Calculated properties

| formula | space group | system | expt. | theory | result |
|---|---|---|---|---|---|
| NaBaFeH7 | Pmn21 | - | - | GGA-PBEsol | E_f -0.36 eV atom⁻¹ |
| BaRh2B2 | I4/mmm | - | - | r2SCAN, from the optical spectrum | Drude plasma frequency 3.16 eV |
| NaLi3MoO5 | Cc | - | - | r2SCAN+rVV10 | E_f -2.23 eV atom⁻¹ |
| GaGeSe | P-3m1 | - | - | HSE | calculated Eg 0.99 eV |
| KBaBi2O6 | Fm-3m | - | - | r²SCAN | lowest principal plasma energy 3.98 eV; planar-surface αs 55 %; quasi-static Q_LSPR (−ε1/ε2) at 633 nm 0.00; reflectance at 633 nm 5 %; luminous transmittance in daylight (10 nm film) 84 %; ΔR between polarizations at 633 nm 0 points |
| CeTh2O6 | I4/mmm | - | - | r²SCAN | theoretical density 9.07 g/cc; ΔE vs. competing phases 7 meV atom⁻¹; E_coh 7.68 eV atom⁻¹ |
| Cs2RbGaF6 | Fm-3m | - | - | r²SCAN | calculated Eg 7.20 eV |
| LiLaSiS4 | Ama2 | - | - | r2SCAN+rVV10 | E_f -1.65 eV atom⁻¹ |
| pseudowollastonite-type SrGeO3 | C2/c | - | - | r²SCAN | magnetization M 0.00 μB per atom |
| Hg2GeSe2S2 | P21 | - | - | HSE | calculated Eg 1.59 eV |
| MgPd2Al | Fm-3m | element: Pd | - | PBEsol, harmonic | softest optical mode frequency at q = 0 in GGA-PBEsol (negative if unstable) 125 cm^-1; highest Γ-point phonon frequency without LO-TO splitting (PBEsol) 307 cm^-1; min ωph(q) over cell-doubling q (PBEsol, < 0 if imaginary) 79 cm^-1; largest imaginary phonon frequency from PBEsol (shown as negative, 0 if none) 0 cm^-1; ω_max (PBEsol phonons) 331 cm^-1; mean vibrational frequency calculated with the PBEsol functional 187 cm^-1 |
| RbOs2P2 | I4/mmm | - | - | r²SCAN | room-temperature resistivity 19.4 μΩ-cm |
| Cs2TlGaF6 | Fm-3m | - | - | r²SCAN | theoretical density 5.65 g/cc; ΔE vs. competing phases -20 meV atom⁻¹; E_coh 4.00 eV atom⁻¹ |
| ScMgSn | I4/mmm | - | - | phonons alone in r2SCAN, at 300 K | electron mean free path λ at 300 K (r2SCAN) 13.5 nm |
| BaMgSi | P4/nmm | - | density = 3.76 g/cm³ (anti-PbFCl type, from cell volume, X-ray) | r²SCAN | theoretical density 3.70 g/cc; ΔE vs. competing phases -98 meV atom⁻¹; E_coh 3.28 eV atom⁻¹; D(EF) 0.08 per eV per atom |
| ScNi4B | P6/mmm | - | - | r²SCAN | Fermi velocity (RMS average) 3.90 10⁵ m/s; intermediate-to-minimum plasma frequency ratio 1.0 |
| RuAsTe | P21/c | - | - | r2SCAN, of the electrons alone, at long wavelengths | index of refraction (n) 4.250; Δn 0.437 |
| K3SbO3 | R3m | - | K3SbO3 (P213): volume = 20.81 Å³/atom (293 K, diffraction) | r2SCAN+rVV10 | V/N 20.0 Å^3/atom |
| BaCaPt | Pnma | compare: mixture | - | PBE against the same mixture | energy above the competing phase assemblage with the Perdew-Burke-Ernzerhof functional 22 meV atom⁻¹ |
| rubidium tin trichloride (RbSnCl3) | P21/c | - | - | r2SCAN+rVV10 | E_f -1.69 eV atom⁻¹ |
| mercurous tungstate (Hg2WO4) | C2/c | - | - | r2SCAN+D4 | calculated Eg 2.12 eV |
| YNiC | P42/mmc | - | - | GGA-PBEsol | magnitude ratio of negative to positive mode contributions to the CTE at 300 K (PBEsol) 2 % |
| Nb2PN | P-6m2 | - | - | r2SCAN+rVV10 | magnetization M 0.00 μB per atom |
| aluminum monoxycarbide (Al2CO) | Pna21 | - | Al2CO (wurtzite, P63mc): density = 3.09 g/cm³ (X-ray density) | r²SCAN | theoretical density 3.06 g/cc; ΔE vs. competing phases 81 meV atom⁻¹; E_coh 5.84 eV atom⁻¹ |
| MgB2O4 | I-4 | - | - | r²SCAN | E_f -2.71 eV atom⁻¹ |
| BaMg2P2 | P-3m1 | - | - | r2SCAN+rVV10 | magnetization M 0.00 μB per atom |
| In2NbMoS4 | Pmm2 | wavelength: 633, thickness: 10 | - | r²SCAN | b* component in CIE L*a*b* color space 0.00; metric chroma (C*) 3; planar-surface αs 52 %; luminous transmittance in daylight (10 nm film) 35 %; width of the hyperbolic energy window 1.00 eV; ΔR between polarizations at 633 nm 2 points |
| AgHg2Te2I | Imm2 | - | - | r2SCAN+rVV10 | theoretical density 7.09 g/cc; ΔE vs. competing phases 24 meV atom⁻¹; E_coh 2.04 eV atom⁻¹ |
| PtCu4Al2 | C2/m | - | - | r²SCAN | planar-surface αs 28 %; quasi-static Q_LSPR (−ε1/ε2) at 800 nm 1.91; reflectance at 800 nm 82 %; luminous transmittance in daylight (10 nm film) 40 %; ΔR between polarizations at 800 nm 16 points; intermediate-to-maximum principal plasma frequency ratio 0.98 |
| Ge2Cl | P-3m1 | - | - | r2SCAN+D4 | theoretical density 3.84 g/cc; ΔE vs. competing phases 37 meV atom⁻¹ |
| Hg2CdO2(SO4) | P-1 | - | - | G0W0 with spin-orbit coupling | calculated Eg 3.56 eV |
| titanium(III) oxyfluoride (TiOF) | P4/mmm | - | - | GGA-PBEsol | frontier d-band width W 7.52 eV; largest hopping integral in the frontier d bands 0.605 eV; spread of the on-site energies of the frontier d orbitals 2.52 eV |